Calculated properties

[vdW-DF-cx] AlAg3 (Cmmm, #65): DOS within ~0.2 eV of E_F = 0.273 states/eV per atom, Fermi velocity averaged over the Fermi surface = 9.856 10⁵ m/s
[MS-PBEl] GaYTe2 (Amm2, #38) (remark: doubtful: this method may have relaxed the cell to another structure than the given one): V/N = 26.7 Å^3/atom
[PBEsol] Mg2STe (P3m1, #156), ε_[0001] = -2%, uniaxial: V/N = 27.4 Å^3/atom
[r²SCAN+D3(BJ)] Tl4H4Te3Se (P1): enthalpy of formation = -0.08 eV atom⁻¹
[r²SCAN0] CdCa4SrSe6 (C2/m, #12), biaxially strained by -1.2% in the (010) plane: calculated VBM–CBM gap = 3.96 eV
[DD-r²SCANH] CuPS3 (P42/mnm, #136): calculated VBM–CBM gap = 2.43 eV [expt.: band gap 2.2 eV (298 K, UV-vis diffuse reflectance)]
[PET-OMAD-S (machine-learned potential)] Nb2CuAl (I4/mmm) (remark: doubtful: it relaxed to a cell whose proportions differ from the given one's by over 8%): lowest zone-center optical phonon frequency (negative if imaginary) = 141.3 cm^-1
[r²SCAN+rVV10] Ga4NP2Sb (P3m1, #156), ε_[1-100] = -1%, uniaxial: calculated VBM–CBM gap = 0.00 eV
[PBEsol] Tl4CdSb4Se (R3m, #160): V/N = 35.1 Å^3/atom
[r2SCAN] AlSb (aluminum antimonide), +1.5% shear deformation between [110] and [001]: calculated VBM–CBM gap = 1.43 eV [expt.: unstrained AlSb (sphalerite, F-43m): band gap 1.6 eV (298 K)]
[PBEsol] Sn2Cr (I4/mmm, #139): DOS within ~0.2 eV of E_F = 0.447 states/eV per atom, Fermi velocity averaged over the Fermi surface = 1.844 10⁵ m/s, G_VRH = 65.43 GPa, E_Hill = 164.9 GPa, C11 = 181.5 GPa, C12 = 86.06 GPa
[HSE06] CaYPt2 (P4/mmm), +0.75% uniaxial strain along [001]: calculated VBM–CBM gap = 0.00 eV
[PBEsol] CuBiSeO (P4/nmm, #129), biaxially strained by +1.5% in the (001) plane (remark: doubtful: the gap is so narrow that the bands may be crossed or inverted): calculated smallest direct gap = 0.188 eV
[PBEsol] ScHfN (P-6m2): bulk modulus B_0 = 136 GPa
[PBEsol] CdTe (cadmium telluride), +1.12% shear deformation between [001] and [110] (remark: doubtful): direction-averaged optical dielectric constant = 9.058, average lattice thermal conductivity at 300 K = 6.611 W/(m K), isotopically pure lattice thermal conductivity κ_pure at 300 K, averaged over x, y and z = 6.769 W/(m K), long-wavelength refractive index n_∞ averaged over polarisation directions = 3.010 [expt.: unstrained CdTe (F-43m): thermal conductivity 7.5 W/(m K) (300 K), refractive index 2.67 (infrared); unstrained CdTe (zincblende, F-43m): electronic permittivity 7.2 (300 K)]
[PBEsol] zinc-blende ZnS (F-43m), +1% biaxial strain in the (110) plane: calculated VBM–CBM gap = 1.98 eV [expt.: unstrained ZnS (β, F-43m): band gap 3.54 eV (300 K)]